Simulation summary

According to PBEsol, a 2D slab of Sb₂Se₂Te (R3m) (layer count 1) has a theoretical E_gap of 0.70 eV.
According to AM05, the point defect Fe_Ga (site 1 of 2) in InGa₂N₃ (P6₃mc) (sublattice concentration 1/12) (remark: doubtful: it includes the strain energy of another functional's geometry) has a substitution energy E_sub of 2.23 eV.
At the HSE06 level, the (11-20) facet of NaCuCl₂ (P3m1) (film thickness 6.1 Å) shows a theoretical E_gap of 3.85 eV.
At the PBE level, ZrTi₃Si₈ (C222) shows a mean density of states in a window of roughly ±0.4 eV centred on EF of 0.347 states/eV per atom.
At the PBEsol level, In₅PAs₃Sb (R3m) shows a lattice constant a of 4.337 Å, a length of lattice vector c of 53.22 Å, a mass density of 5.468 g/cm³, an average nearest-neighbor distance of 2.628 Å and a minimum interatomic distance of 2.555 Å.
In experiments on Ba2ScTaO6 (Fm-3m), the band gap is 4.66 eV (powder, diffuse reflectance). According to r2SCANh, Ba2ScTaO6 (Amm2) has a theoretical maximum gap around the Fermi energy of 2.765 eV and a theoretical energy gap between occupied and unoccupied states of 2.765 eV.
At the PBE+D3 level, a 2D slab of In₄AlGaSe₆ (remark: doubtful: it includes the strain energy of another functional's geometry) shows a ΔE_mix vs. isostructural 2D In₂GaSe₃ and 2D In₂AlSe₃ of 0.581 meV/atom.
According to vdW-DF-cx, a neutral Ni vacancy in rutile NiF2 (P42/mnm) (24-atom cell, F-rich) (remark: doubtful: it includes the strain energy of another functional's geometry) has an energy of formation of -2.69 eV.
At the WC level, a 2D slab of Ga₄Se₃S (remark: doubtful) shows an E_vac − E_CBM of 3.96 eV.
Experimentally, Bi2Te3 (R-3m) has an ionisation energy of 5.3 eV (photoemission threshold). At the PBE+D3(BJ) level, a 2D slab of Bi₂Te₃ (R-3m) (2-layer-thick film) shows a valence band maximum below the vacuum level of 4.98 eV.
According to PBEsol, the (110) surface of Heusler MnCo2Si (Fm-3m) (3.9 Å film) has a mean density of states in a window of roughly ±0.2 eV centred on EF of 0.893 states/eV per atom, a spin polarization around the Fermi energy of 8.30 % and a maximum atom-resolved spin moment of 3.287 μB.
At the r2SCAN level, LaZnSbO (P4/nmm) shows a theoretical maximum gap around the Fermi energy of 0.201 eV and a theoretical energy gap between occupied and unoccupied states of 0.201 eV.
According to PBE+D3(BJ), a 2D slab of ScInSe₃ (P3m1) (3-layer-thick film) has a cleavage energy Ecl of 0.57 J/m^2.
At the PBE level, the (11-20) facet of Al₅P₂As₃ (R3m) (film thickness 6.0 Å) shows an E_vac − E_CBM of 5.06 eV.
According to HSE06@PBE, the (010) surface of Ga4P2AsSb (Cm) (6.0 Å film) has a theoretical lowest direct band-gap energy E_dir of 1.018 eV.
At the PBE level, a neutral Si vacancy (site 3 of 5) in SnSi7 (Pmm2) (32-atom cell, Si-rich) shows an energy of formation of 3.65 eV.
At the r2SCAN level, As substituting for Si in Ta2Si (I4/mcm) (6.25% As) shows a lattice constant a of 6.165 Å, a length of lattice vector c of 5.068 Å, an avg. dopant–NN distance (10 neighbors) of 2.641 Å and a relative change in volume per atom of 0.267 %.
According to rev-vdW-DF2, a 2D slab of orthorhombic GeS (Pnma) (layer count 1) (remark: doubtful) has a harmonic mean of the directional hole effective masses of 0.757 m₀.
In experiments on MgO (Fm-3m), the electron affinity is 1 eV. According to HSE06+D3(BJ), the (11-20) facet of wurtzite MgO (film thickness 9.9 Å) has an E_vac − E_CBM of 2.15 eV.
At the PET-OMat-S (machine-learned potential) level, the neutral point defect Ga_In in In₃GaN₄ (P-43m) (pure-element reservoirs, 32-atom supercell) shows an energy of formation of -0.87 eV.
According to r2SCAN, the neutral point defect Sn_Cd in orthorhombic Cd₂SnO₄ (28 atoms/cell) has a theoretical maximum gap around the Fermi energy of 0.285 eV and a theoretical energy gap between occupied and unoccupied states of 0.183 eV.
At the MACE-MPA-0 (machine-learned potential) level, the (110) facet of Fe₂CoAl (P4/mmm) (film thickness 5.8 Å) shows a surface formation energy of 1.94 J/m^2.
According to PBEsol, the (11-20) surface of In2PSb (R3m) (8.8 Å film) has a valence band maximum below the vacuum level of 4.87 eV.
At the PBEsol level, A15 Nb₃Sn (Pm-3n) (remark: doubtful) shows a mean density of states in a window of roughly ±0.4 eV centred on EF of 1.077 states/eV per atom.
At the LDA level, the (11-20) facet of InGaAsSb (R3m) (film thickness 4.4 Å) (remark: doubtful: it includes the strain energy of another functional's geometry) shows a surface formation energy of 0.45 J/m^2.
According to PBE, Zn substituting for Mn in MnS (I-4m2) (1 in 16) has a substitution energy E_sub of -0.18 eV.
According to PBE, the (11-20) facet of Hf₂Zr₂N₃ (R3m) (film thickness 4.8 Å) has a surface formation energy of 2.24 J/m^2.
At the PBEsol level, CsAuICl2 (Fmmm) (remark: doubtful: the cell and its end members may not have kept one structure) shows a formation energy referenced to the I4/mmm phases of CsAuCl₃ and CsAuI₃ of 4.345 meV/atom.
Experimentally, BeO (P63mc) has an electron affinity of 1.5 eV. According to PW91, the (11-20) surface of wurtzite BeO (P63mc) (8.1 Å film) has an E_vac − E_CBM of 1.41 eV.
According to PBEsol, the neutral point defect V_Al (site 2 of 3) in GaAl₃N₄ (Pmn2₁) (pure-element reservoirs, 32-atom supercell) has an energy of formation of 8.80 eV.
In the lab, GaP (F-43m) shows a work function of 4.7 eV. At the PBEsol+SOC level, the (0001) surface of GaP (R-3m) (19.3 Å film) shows a WF of 4.62 eV.
At the Stillinger-Weber (force field) level, the (010) facet of Cd₂ZnS₂Se (Imm2) (film thickness 6.1 Å) shows a surface formation energy of 0.93 J/m^2.